Calculated properties

Q: What does MACE-MPA-0+D3(BJ) (machine-learned potential) give for ordered GaTe0.5Se0.5 in R3m?
A: The cell volume per atom is 27.0 Å3/atom.

Q: What does PET-OMAD-S (machine-learned potential) give for the Mg-W compound MgW2 in Fd-3m?
A: The incompressibility is 177 GPa.

Task: estimate the DFT (PBEsol) result for BAlAsSb in Pmm2 (+1.5% strain applied along the [010] axis).
Answer: cell volume per atom 20.7 Å3/atom

Task: estimate the DFT (PBEsol) result for ceria (CeO2) in Fm-3m (-1% biaxial strain in the (111) plane) (remark: doubtful).
Answer: harmonic average of the effective mass of holes over crystal directions 1.331 m_0

Q: What does EAM (force field) give for the Fe-Pt-Ni compound Fe2Pt3Ni3 in P-4m2 ((001)-plane biaxial strain: -2%)?
A: The energy difference ΔE with respect to the unstrained lattice is 4.729 meV/atom and the direction-averaged in-plane stress σip (positive for tension) is -3.272 GPa.

Task: estimate the PET-MAD-S 1.6 (machine-learned potential) result for TaNbP2 in P4/mmm.
Answer: softest optical mode frequency at q = 0 (negative if unstable) -195.1 cm-1

Q: What does SCAN give for Pd3Ni3GeSi2 in P-6 ((0001)-plane biaxial strain: +0.5%)?
A: The density of states within about 0.2 eV of the Fermi energy is 0.252 states/eV per atom.

Q: What does AM05 give for calcium palladium phosphide (CaPd2P2) in I4/mmm (remark: without LO-TO splitting)?
A: The highest-frequency Γ mode without LO–TO splitting is 466 cm-1.

Task: estimate the PET-OMAD-S+D3(BJ) (machine-learned potential) result for 2H-SnS2 in P-3m1 ((0001)-plane biaxial strain: -2.4%).
Answer: cell volume per atom 20.5 Å3/atom

Task: estimate the PET-OMat-S (machine-learned potential) result for ordered CdSe0.5Te0.5 in P-4m2.
Answer: G_VRH 14.18 GPa, Young's modulus (Voigt–Reuss–Hill average) 38.00 GPa, elastic stiffness constant C11 63.56 GPa, elastic stiffness constant C12 21.93 GPa, elastic stiffness constant C13 33.74 GPa and elastic stiffness constant C33 50.17 GPa

Q: What does DFT (PBE) give for ordered Sc0.75Al0.25N in R-3m (+1.5% (10-10) biaxial strain, out-of-plane dimension fixed)?
A: The energy difference ΔE with respect to the unstrained lattice is 7.567 meV/atom and the direction-averaged in-plane stress σip (positive for tension) is 7.269 GPa.

Task: estimate the PBE+D3(BJ) result for the Ag-In-Bi compound AgInBi in Imm2 (-1% strain applied along the [010] axis).
Answer: density of states within about 0.2 eV of the Fermi energy 0.439 states/eV per atom, average electron speed at the Fermi level 9.121 10⁵ m/s and uniaxial normal stress (compression negative) -0.347 GPa

Q: What does HSE06@PBE give for cubic CsPbF3?
A: The computed energy band gap is 3.97 eV.

Task: estimate the LDA+U result for Cu2ZnSnO4 in P4mm (at 4 GPa).
Answer: density of states within about 0.2 eV of the Fermi energy 0.329 states/eV per atom

Task: estimate the MACE-MPA-0 (machine-learned potential) result for ordered Hf0.5Ti0.5O2 in P-4m2 (remark: without LO-TO splitting).
Answer: highest-frequency Γ mode without LO–TO splitting 671 cm-1

Task: estimate the DFT (PBEsol) result for the Ba-Al compound BaAl4 in I4/mmm (at a pressure of 2 GPa).
Answer: softest optical mode frequency at q = 0 (negative if unstable) 82.09 cm-1

As measured, unstrained KNbO3 (P4mm) has a volume of 12.98 Å³/atom (diffraction).
Task: estimate the DFT (PBEsol) result for KNbO3 in Pm-3m (+1% biaxial strain in the (001) plane).
Answer: cell volume per atom 12.9 Å3/atom

Task: estimate the PBE+D3(BJ) result for monoclinic InSe ((001)-plane biaxial strain: +3.6%).
Answer: d_max from In to its first coordination shell 2.868 Å and out-of-plane strain ε⊥ for the (001) orientation -6.631 %

Q: What does DFT (PBE) give for PtGeSb2TeSe4 in Cm?
A: The formation energy is -0.13 eV/atom.

Q: What does r2SCAN+rVV10 give for ordered Sr0.5Ca0.5TaO3 in Imm2 (remark: doubtful: it includes the strain energy of another functional's geometry)?
A: The formation energy is -3.17 eV/atom.

Task: estimate the DFT (PBEsol) result for Sn2SiGe3 in P3m1.
Answer: cell volume per atom 26.1 Å3/atom

Task: estimate the DFT (PBE) result for cesium tin lead iodide (Cs2SnPbI6) in P4/m.
Answer: harmonic average of the effective mass of holes over crystal directions 0.154 m_0

Task: estimate the RPBE result for ordered In0.2Ga0.4Al0.4Sb in R3m (remark: doubtful: the gap is so narrow that the bands may be inverted).
Answer: harmonic average of the effective mass of holes over crystal directions 0.077 m_0

Task: estimate the DFT (PBE) result for the Fe-Co-Ni compound Fe2CoNi5 in Pmmm ((100)-plane biaxial strain: -2.4%).
Answer: magnetization M 1.28 Bohr magnetons per atom